First-principles data

GFN1-xTB (tight binding) gives zinc-blende SiGe ((110) biaxial strain, ε = +2.4%) a volume of 24 Å³/atom. r²SCAN predicts that MgHgZn2Te4 in P3m1 (-1% biaxial strain in the (0001) plane) has a volume of 31 Å³/atom. LDA gives the Fe-Ru-Al compound FeRuAl₄ in Cmmm a volume of 13 Å³/atom. As measured, ZrZn2 (Fd-3m) has a volume of 16.86 Å³/atom (diffraction). PBEsol gives ZrZn2 in P63/mmc a volume of 16 Å³/atom. PET-MAD-S 1.6 (machine-learned potential) predicts that ScPS2 in Cm has a volume of 24 Å³/atom. r²SCAN predicts that the Cr-Mo-Pd-Zn compound CrMo₂Pd₆Zn₃ in Cmmm (remark: not the ground state) has a volume of 14 Å³/atom. SevenNet-0 (machine-learned potential) predicts that V5Ru in Cmmm (remark: doubtful: it relaxed to a cell whose proportions differ from the given one's by over 8%) has a volume of 13 Å³/atom. PBEsol predicts that the Cu-Zn-Al compound Cu₄ZnAl in C2/m ((100) biaxial strain, ε = -0.75%) has a volume of 12 Å³/atom. r2SCAN+rVV10 predicts that Co₄AlInGaGe in Pmm2 has a volume of 12 Å³/atom. r²SCAN gives Ni3Ge in I4/mmm a volume of 11 Å³/atom. PBEsol predicts that NaMgAsO₄ in I4̄ (at 20 GPa) has a volume of 11 Å³/atom. r²SCAN predicts that In₄SbP₃ in Cm has a volume of 28 Å³/atom. MACE-MPA-0 (machine-learned potential) gives Nb8AsP7 in Cmm2 (+1.6% biaxial strain in the (010) plane) a volume of 16 Å³/atom. Experiment gives RhSn2 (I4/mcm) a volume of 19.37 Å³/atom (diffraction). HSE06 gives RhSn2 in I4/mcm a volume of 19 Å³/atom. LDA gives Na2Ag2SeTe in P-6m2 a volume of 22 Å³/atom. PBEsol gives Rb₄CsH₅ (rubidium cesium hydride) in R3̄m a volume of 27 Å³/atom.